With PBEsol, we obtain for monoclinic P₂O₅ [C2/c, no. 15] a volume of 10.5 Å³/atom. Experimentally, P2O5 (Pnma) has a volume of 11.69 Å³/atom (diffraction).

Calculations on Tl2WBr6 [Fm-3m] (-2% biaxial strain in the (111) plane) with vdW-DF3-opt1 yield a volume of 28.1 Å³/atom.

With r2SCAN+rVV10, we obtain for orthorhombic SnBr₂ [Pnma, no. 62] a volume of 31.2 Å³/atom.

Calculations on monoclinic ordered Na₂Cd₀.₅Zn₀.₅Sn [C2/m, no. 12] with LDA yield a volume of 24.8 Å³/atom.

Calculations on cubic AgBC₄N₄ [P4̄3m, no. 215] (at 1.5 GPa) with vdW-DF-cx yield a volume of 18.3 Å³/atom.

Calculations on tetragonal Ce₂Ir₃PdSi₄ [P4̄m2, no. 115] (at 7.5 GPa) with PET-OMat-S (machine-learned potential) yield a volume of 16.6 Å³/atom.

With PET-OMat-S (machine-learned potential), we obtain for tetragonal Ta₇Fe [I4/mmm, no. 139] a volume of 17.3 Å³/atom.

With HSE06, we obtain for YZrNO2 [I212121] a volume of 13.2 Å³/atom.

Calculations on trigonal MnScSb₂ [P3̄m1, no. 164] with PBEsol yield a volume of 21.6 Å³/atom.

Calculations on rhombohedral ordered In₀.₅Ga₂.₅BP₄ [R3m, no. 160] with PBEsol yield a volume of 18.5 Å³/atom.

Calculations on Ba2FeO5 [I4mm] (spins parallel) with LDA yield a volume of 15.2 Å³/atom.

With r2SCAN+D3(BJ), we obtain for triclinic As₂SO₂ [P1, no. 1] (P1 order with 56% unlike pairs) a volume of 20.0 Å³/atom.